formula, space group, case, measured, theory, remark, result
half-Heusler TiNiSn, -, pressure: 7.5 GPa, "TiNiSn (half-Heusler, F-43m): electron mass = 1.9 m_e (polycrystal, 1.3e+19 carriers per cm³, 298 K, density-of-states, derived from Seebeck coefficient and carrier density, minor Ti6Sn5 and Sn phases, Seebeck and Hall)", PBEsol, -, electron effective mass m* 0.71 m0
NaN3, R-3m, -, -, LDA, -, elastic constant C44 -8.71 GPa
In2AlAsSb2, I-4m2, -, -, r2SCAN+rVV10, -, computed minimum vertical band gap 0.433 eV
m-ZrO₂, -, pressure: 6 GPa, ZrO2 (P21/c) at ambient pressure: band gap = 5.5 eV, HSE06@PBE, -, computed energy band gap 5.88 eV
antifluorite Mg₂Sn, No. 225, pressure: 3 GPa, Mg2Sn (Fm-3m) at ambient pressure: smallest direct gap = 1.2 eV, r2SCAN, -, computed minimum vertical band gap 2.285 eV
CuAu-ordered GaAlAs2, P-4m2, -, -, PBEsol, doubtful, static dielectric constant κ 13.6
rutile ZnF2, P42/mnm, -, "a = 4.72, c = 3.14 Å (rutile), density = 4.95 g/cm³ (tetragonal)", PBEsol, -, unit-cell edge length c 3.139 Å; density ρ 4.908 g cm⁻³; average bond length from Zn to its 6 closest atoms 2.039 Å
3C-SiC, -, uniaxial strain ∥ [110]: -2.4%, -, PBE+D3(BJ), -, elastic strain energy 9.181 meV/atom; uniaxial normal stress (compression negative) -11.90 GPa
ScAgSe₂, No. 164, -0.75% (0001) biaxial strain, -, PET-OMAD-S (machine-learned potential), -, orientation-averaged phonon thermal conductivity at room temperature 1.021 W m-1 K-1; lattice thermal conductivity perpendicular to the c axis at room temperature 1.177 W m-1 K-1; c-axis lattice thermal conductivity at room temperature 0.711 W m-1 K-1; directionally averaged lattice thermal conductivity at room temperature without isotope scattering 1.023 W m-1 K-1
B2 RuTi, No. 221, -, a = 3.06 Å (CsCl type), PBEsol, -, density ρ 8.764 g cm⁻³; average nearest-neighbor distance 2.637 Å; unit-cell edge length a 3.045 Å; mean distance d_avg of the 8 nearest atoms from the Ti site 2.637 Å
ScAlN₂, No. 156, -1.2% (0001) biaxial strain, -, PET-OMAD-S (machine-learned potential), -, elastic strain energy 2.587 meV/atom; average in-plane stress (tensile positive) -2.757 GPa
K₂O₆BrCl, No. 160, -, -, r2SCAN+rVV10, doubtful: it includes the strain energy of another functional's geometry, formation energy -0.84 eV atom⁻¹
Mg₂Ag₂BiSb, No. 115, -, -, PBEsol, -, density ρ 7.035 g cm⁻³; average nearest-neighbor distance 2.824 Å; average bond length from Sb to its 4 closest atoms 2.798 Å; average bond length from Bi to its 4 closest atoms 2.875 Å
zinc-blende ZnS, F-43m, -, "shear modulus = 31.5 GPa (cubic), Young's modulus = 74.5 GPa (Cleartran), C11 = 104 GPa (cubic, single crystal), C12 = 65.3 GPa (zincblende, 300 K), C44 = 44.83 GPa (cubic, single crystal, 300 K, ultrasonic), Poisson's ratio = 0.31 (cubic, polycrystal, 293 K)", LDA, -, G_H 36.73 GPa; Hill-averaged Young's modulus 96.49 GPa; elastic constant C11 115.5 GPa; elastic constant C12 71.52 GPa; elastic constant C44 51.81 GPa; polycrystalline Poisson's ratio ν (Hill average) 0.313
alpha-NaFeO2-type KBiS₂, -, -, "a = 4.13, c = 22.095 Å (293 K, synchrotron powder diffraction)", PBEsol, -, unit-cell edge length a 4.091 Å; unit-cell edge length c 22.01 Å; density ρ 4.875 g cm⁻³; average nearest-neighbor distance 2.917 Å
rock-salt PbSe, -, pressure: 6 GPa, PbSe (Fm-3m) at ambient pressure: volume = 28.71 Å³/atom (diffraction), SCAN, -, mean atomic volume 26.5 Å³/atom
Al₂SbP, No. 156, -, -, PBEsol, -, G_H 34.00 GPa; Hill-averaged Young's modulus 86.95 GPa; elastic constant C11 114.9 GPa; elastic constant C12 44.06 GPa; elastic constant C13 33.74 GPa
SiGe, No. 166, -, -, PBE, -, mean atomic volume 22.1 Å³/atom
NaLaO2, R-3m, -, -, HSE06@PBE, -, computed minimum vertical band gap 5.933 eV
IrO₂, No. 136, +1.6% (001) biaxial strain, unstrained IrO2 (P42/mnm): resistivity = 30 μΩ cm (295 K), PBEsol, -, intrinsic resistivity at 300 K 8.9 μΩ·cm
Al2NP, R3m, -, -, PET-MAD-S 1.6+D3(BJ) (machine-learned potential), -, elastic constant C44 61.13 GPa; polycrystalline Poisson's ratio ν (Hill average) 0.269; Vickers hardness (empirical model) 10.25 GPa; polycrystalline longitudinal elastic wave velocity v_l 8.774 km s⁻¹; v_t (polycrystal) 4.930 km s⁻¹; Debye characteristic temperature from elastic data 666.5 K
Cu2AgSn, P-6m2, -, -, PET-OMat-S (machine-learned potential), -, mean atomic volume 18.3 Å³/atom
SrCdO₂, No. 123, -, -, PBEsol, -, mean atomic volume 14.9 Å³/atom
Ba₃Al₃Si₂GeH₃, No. 146, -, -, r2SCAN+D3(BJ), doubtful: it includes the strain energy of another functional's geometry, formation energy -0.57 eV atom⁻¹
zinc-blende ZnSe, F-43m, -, band gap = 2.7 eV (bulk), PBEsol, -, computed energy band gap 1.23 eV
WC-type NbN, -, -1% (11-20) biaxial strain, unstrained NbN (phase not stated): resistivity = 58 μΩ cm, PBEsol, doubtful, intrinsic resistivity at 300 K 27.6 μΩ·cm
BaSr₃N₂Br₂, No. 6, -, -, PBEsol, -, average bond length from Sr to its 3 closest atoms 2.634 Å; average bond length from Ba to its 3 closest atoms 2.703 Å
vacancy-ordered double perovskite Rb₂SnCl₆, -, pressure: 0.5 GPa, Rb2SnCl6 (Fm-3m) at ambient pressure: volume = 28.94 Å³/atom (diffraction), PBEsol, -, mean atomic volume 27.4 Å³/atom
C15 ScNi₂, -, -, -, PBEsol, -, electronic DOS in a window of about ±0.2 eV centered on the Fermi energy 0.714 states/eV per atom; G_H 68.81 GPa; Hill-averaged Young's modulus 180.2 GPa; elastic constant C11 224.0 GPa; elastic constant C12 124.3 GPa; elastic constant C44 85.37 GPa
cubic AlP, -, -0.8% (110) biaxial strain, -, GFN1-xTB (tight binding), -, mean atomic volume 21.3 Å³/atom
BInN₂, No. 122, -, -, rev-vdW-DF2, -, computed energy band gap 1.75 eV
shandite-type Ni3Sn2S2, R-3m, -0.75% biaxial strain in the (0001) plane, -, LDA, -, electronic DOS in a window of about ±0.2 eV centered on the Fermi energy 0.512 states/eV per atom; elastic strain energy 0.927 meV/atom; average in-plane stress (tensile positive) -1.201 GPa